Computed values

With PBE, we obtain for a (111)-oriented slab of intermetallic ScIn₃ (around 13 angstroms thick, outermost indium swapped out for gallium) a work function Φ of 3.99 eV.

Calculations on intermetallic PdNi(10-10) (space group R-3m) (film 3.8 angstroms in thickness) with PBEsol yield a work function Φ of 4.99 eV.

Measurements on C (monolayer graphene, P63/mmc) find a work function of 4.52 eV (monolayer, scanning Kelvin probe force microscopy). Calculations on a sheet of C (space group R-3m) (3 layers) with rVV10 yield a work function Φ of 4.32 eV.

With PBE+D3(BJ), we obtain for a 2D form of Bi2Te3-type indium(III) telluride (1 layer thick) a work function Φ of 5.30 eV.

Calculations on a neutral tellurium-on-antimony antisite (Te_{Sb}) (site 1 of 3) in a sheet of InSb₃Te₆ (20-atom simulation cell) with PBEsol (remark: doubtful) yield a work function Φ of 4.40 eV.

With PBEsol, we obtain for a (010)-oriented slab of nickel monosilicide (NiSi) (around 10 angstroms thick, outermost nickel swapped out for cobalt) a work function Φ of 4.99 eV.

Calculations on a (100)-oriented slab of intermetallic Nb₂Mo₃ (~13 Å slab cut parallel to the {211} planes of the cubic parent structure) with r²SCAN yield a work function Φ of 4.00 eV.

With PBEsol, we obtain for intermetallic LiAg₂(0001) (space group P-3m1) (film 13.7 angstroms in thickness) a work function Φ of 3.99 eV.

Calculations on Si₃C(11-20) (space group R3m) (film 8.2 angstroms in thickness) with r²SCAN yield a work function Φ of 4.85 eV.

With PBEsol, we obtain for 1T-lithium titanium disulfide(10-10) (space group P-3m1) (film 14.7 angstroms in thickness) a work function Φ of 4.64 eV.

Calculations on the (11-20) surface of NiCuAl (space group P3m1) (8.0 Å film) with PBEsol yield a work function Φ of 4.41 eV.

With PBEsol, we obtain for the (10-10) surface of ScHfSi (space group P63/mmc) (4.0 Å film) a work function Φ of 3.09 eV.

Calculations on the (110) surface plane of triiron aluminide (Fe₃Al) (space group Fm-3m) (film 6.0 angstroms in thickness) with PBEsol yield a work function Φ of 4.84 eV.

With PBEsol, we obtain for the (001) surface plane of ruthenium nickel germanide (RuNiGe₂) (space group P2₁) (film 14.2 angstroms in thickness) a work function Φ of 4.55 eV.

Calculations on Ga₃PBi₂(100) (space group Imm2) (film 6.4 angstroms in thickness) with LDA yield a work function Φ of 4.75 eV.

With LDA, we obtain for FeB-type titanium monosilicide(100) (space group Pnma) (film 13.1 angstroms in thickness) a work function Φ of 3.23 eV.

With r²SCAN, we obtain for intermetallic Nb₂WMo₂(0001) (space group R-3m) (film 4.6 angstroms in thickness) a work function Φ of 3.51 eV.

Calculations on theta-Al₂Cu(101) (space group I4/mcm) (film 9.4 angstroms in thickness) with r2SCAN+D3(BJ) yield a work function Φ of 4.65 eV.

With r2SCAN+rVV10, we obtain for intermetallic CoRhAl₂(110) (space group P4/mmm) (film 8.3 angstroms in thickness) (remark: doubtful) a work function Φ of 4.93 eV.

With LDA, we obtain for the (100) surface of orthorhombic MnCoSi (space group Pnma) (5.7 Å film) a work function Φ of 3.94 eV.

With PBEsol, we obtain for the (100) surface plane of neodymium rhodium silicide (NdRh₂Si₂) (space group I4/mmm) (film 8.0 angstroms in thickness) a work function Φ of 4.14 eV.

With PBE+D3(BJ), we obtain for a 2D form of niobium molybdenum selenide (NbMoSe₄) (space group Cm) (1 layer thick) a work function Φ of 5.45 eV.

Measurements on HfB2 (P6/mmm) find a work function of 3.85 eV. With optB88-vdW, we obtain for AlB2-type hafnium diboride(11-20) (space group P6/mmm) (film 10.9 angstroms in thickness) a work function Φ of 4.70 eV.

Calculations on intermetallic Cu₂Al₃(010) (space group C2/m) (film 13.1 angstroms in thickness) with PBE+D3(BJ) yield a work function Φ of 4.15 eV.

With PBE, we obtain for the (100) surface of WMo4 (space group C2/m) (19.4 Å film) a work function Φ of 4.15 eV.

Calculations on the (0001) surface of Mn3Sn (space group P63/mmc) (6.5 Å film) with PBE yield a work function Φ of 4.37 eV.

Calculations on intermetallic Ni₃Al₄(001) (space group C2/m) (film 9.1 angstroms in thickness) with PBEsol yield a work function Φ of 4.51 eV.

With revPBE, we obtain for intermetallic MoRu(11-20) (space group P-6m2) (film 9.6 angstroms in thickness) a work function Φ of 4.19 eV.

Calculations on the (100) surface plane of iridium platinum silicide (IrPtSi₂) (space group Pmn2₁) (film 5.3 angstroms in thickness) with WC yield a work function Φ of 4.93 eV.

When MoN (phase not stated) is measured, the work function is 5.33 eV (capacitor top electrode material). With PBE, we obtain for the (11-20) surface plane of molybdenum mononitride (MoN) (space group P6₃/mmc) (film 7.1 angstroms in thickness) a work function Φ of 4.23 eV.

Calculations on the (010) surface plane of rubidium copper bromide (RbCuBr₃) (space group Pbcn) (film 18.3 angstroms in thickness) with LDA (remark: not the ground state; doubtful) yield a work function Φ of 5.07 eV.

With PBE, we obtain for the (10-10) surface plane of hafnium niobium aluminum carbide (HfNbAlC) (space group P-3m1) (film 13.9 angstroms in thickness) a work function Φ of 3.89 eV.